r2SCAN run on AsSc4SnTe2 (P2/m) finished: cell volume per atom = 24.3 Å³/atom
HSE06 run on FePt9V2 (P4/mmm) (remark: doubtful) finished: cell volume per atom = 14.8 Å³/atom
MACE-MPA-0 (machine-learned potential) run on BaSnBi2 (Cmcm), +1% biaxial strain in the (100) plane finished: cell volume per atom = 36.2 Å³/atom
PBEsol run on Bi2GaHf3Zr3 (P-62m) finished: cell volume per atom = 21.7 Å³/atom
r2SCAN run on Al6Ga2Mn (P-62m), under uniaxial strain of -2% in the [0001] direction finished: cell volume per atom = 15.2 Å³/atom
r2SCAN run on Ti2Cu3 (P4/nmm) finished: cell volume per atom = 13.5 Å³/atom [lab value: volume 13.67 Å³/atom (diffraction)]
MACE-MPA-0 (machine-learned potential) run on IrMnZn4 (Immm) (remark: not the ground state) finished: cell volume per atom = 14.0 Å³/atom
vdW-DF3-opt2 run on PPd5Sn (P4/mmm) finished: cell volume per atom = 15.7 Å³/atom
r2SCAN run on Co5Mo (Cmmm) finished: cell volume per atom = 11.4 Å³/atom
PBEsol run on LaLuP2 (P4/mmm) finished: cell volume per atom = 23.7 Å³/atom
r2SCAN run on Au2CuIn4 (C2/m), at 1 GPa finished: cell volume per atom = 20.8 Å³/atom
PBEsol run on Cs2H5In (P4/mmm), under uniaxial strain of +1% in the [110] direction finished: cell volume per atom = 21.0 Å³/atom
r2SCAN run on Sn4CSi3 (Amm2), +1% biaxial strain in the (001) plane finished: cell volume per atom = 24.5 Å³/atom
PBEsol run on ordered In0.75Ga0.25Te (Pmmm), under uniaxial strain of -1.6% in the [010] direction finished: cell volume per atom = 28.0 Å³/atom
HSE06 run on CeCuPb (P63/mmc) finished: cell volume per atom = 25.3 Å³/atom
SevenNet-0 (machine-learned potential) run on BaCaScNbO6 (R3) finished: cell volume per atom = 13.8 Å³/atom
r2SCAN run on AlAs3Ga4Sb2 (Imm2), 2 GPa finished: cell volume per atom = 24.4 Å³/atom
r2SCAN run on CoGeIrSc (F-43m) finished: cell volume per atom = 14.4 Å³/atom
PBEsol run on Ba4BiNiO8 (Cmmm) finished: cell volume per atom = 15.6 Å³/atom
PBEsol run on Pd3CuO (Pm-3m) finished: cell volume per atom = 13.5 Å³/atom
SevenNet-0 (machine-learned potential) run on MgO6Sc2Si (P-6m2) finished: cell volume per atom = 11.1 Å³/atom
SevenNet-0 (machine-learned potential) run on Al2Ni (I4/mcm) finished: cell volume per atom = 14.5 Å³/atom
PBEsol run on MnFe3Ge4 (R3) finished: cell volume per atom = 12.3 Å³/atom
TPSS run on B4NP2As (P3m1), at 7.5 GPa finished: cell volume per atom = 10.4 Å³/atom
MACE-MPA-0+D3(BJ) (machine-learned potential) run on KLaZrSnO6 (I-4) finished: cell volume per atom = 13.7 Å³/atom
r2SCAN run on CoGeZr (Pnma), +1% (001) biaxial strain finished: cell volume per atom = 15.5 Å³/atom
PBEsol run on SnGeO4 (Cm) finished: cell volume per atom = 12.5 Å³/atom
MACE-MPA-0 (machine-learned potential) run on CoAu2CuIn (P3m1) finished: cell volume per atom = 18.1 Å³/atom
vdW-DF3-opt2 run on Hg3PbSSe3 (P3m1), -3% (0001) biaxial strain finished: cell volume per atom = 30.0 Å³/atom
PET-OMat-S (machine-learned potential) run on Mo3Nb3W2 (Immm) finished: cell volume per atom = 16.7 Å³/atom
rVV10 run on C8H8BrNO2 (P21), 4 GPa (remark: doubtful: the cell isn't fully relaxed) finished: cell volume per atom = 8.7 Å³/atom [lab value: C8H8BrNO2 (P21) at ambient pressure: volume 10.97 Å³/atom (296 K, diffraction)]
PET-MAD-S 1.6 (machine-learned potential) run on Ba2IrPtSe6 (Fm-3m), at 2 GPa finished: cell volume per atom = 25.3 Å³/atom